Simulation summary

crystal, space group, case, method, remark, computed band gap [eV], experimental value
rock salt magnesium monosulfide, -, -, GLLB-SC, -, 5.39, -
WVO4, Cmmm, -0.5% uniaxial strain along [010], DFT-PBE, -, 0.00, -
Al₂Ni₃P, No. 166, -, DFT-PBE, -, 0.00, -
wurtzite AlN, P63mc, -, GW (G₀W₀@PBE), -, 5.85, "band gap 6.2 eV (2H, direct)"
PbGeCl₂I₂, No. 166, -, rev-vdW-DF2, -, 1.19, -
trigermanium tetranitride, No. 159, -, DFT-r2SCAN, -, 2.77, -
MoSSe, P-6m2, P-6m2 order with 30% unlike pairs, GFN1-xTB (tight binding), doubtful: it relaxed to a cell whose proportions differ from the given one's by over 8%, 0.52, "MoSSe (P3m1): band gap 1.96 eV (film, 1 layer, 13 K, scanning tunnelling spectroscopy)"
BaPbZr2O6, Amm2, -, r2SCAN+rVV10, -, 3.83, -
TiAs, P63/mmc, +1% biaxial strain in the (0001) plane, DFT-PBE, -, 0.00, -
Ni2SnBi, P-6m2, at 16 GPa, DFT (LDA), -, 0.00, -
MgCdSnGeO₆, No. 146, -, PBE0@PBE, -, 3.96, -
Si₃C₂Ge, No. 119, (001)-plane biaxial strain: -4.5%, DFT-PBEsol, -, 0.00, -
RbGaF₄, No. 119, at the lattice parameters of CsGaF₄, DFT-PBEsol, -, 5.17, -
YCBr, -, two-dimensional structure, DFT-PBE, -, 0.00, -
cadmium pyrovanadate, No. 12, (001)-plane biaxial strain: -2.4%, DFT-HSE06, -, 3.90, -
VWCN, No. 160, +1% strain applied along the [0001] axis, LAK, -, 0.00, -